We ran HSEsol on hexagonal W2RuN (P-6m2) and found that its calculated band gap is 0.00 eV.
When rhombohedral GdNiO3 (R-3c) is calculated with DFT (PBEsol), the volume is 10.4 Å3/atom.
When orthorhombic TaTiCN (Pmn2_1) is calculated with r2SCAN meta-GGA, the volume is 10.4 Å3/atom.
We ran HSE06 hybrid DFT on VCu3 (Fm-3m) and found that its formation energy is 0.26 eV atom⁻¹.
When hexagonal BaCdOSe (P6_3mc) (+1.5% biaxial strain parallel to (0001), zero out-of-plane strain) is calculated with r2SCAN meta-GGA, the lowest zone-center optical phonon frequency (negative if imaginary) is 38.72 cm^-1, the mean clamped-ion dielectric constant is 4.935, the directionally averaged long-wavelength refractive index is 2.221 and the linear birefringence (e-ray index minus o-ray index) is -0.231.
When trigonal CSi3 (P3m1) is calculated with PET-MAD-S 1.6 (machine-learned potential), the volume is 14.5 Å3/atom.
When tetragonal NiCu2Si (I-4m2) is calculated with HSE06 hybrid DFT, the density of electronic states g(E) within roughly 0.2 eV on either side of the Fermi level is 0.287 states/eV per atom and the mean carrier speed at the Fermi energy is 10.04 10⁵ m/s.
In the lab, ZnS (F-43m) shows a volume of 19.09 Å³/atom (diffraction). When zinc-blende ZnS (F-43m) is calculated with MS-PBEl, the volume is 20.2 Å3/atom.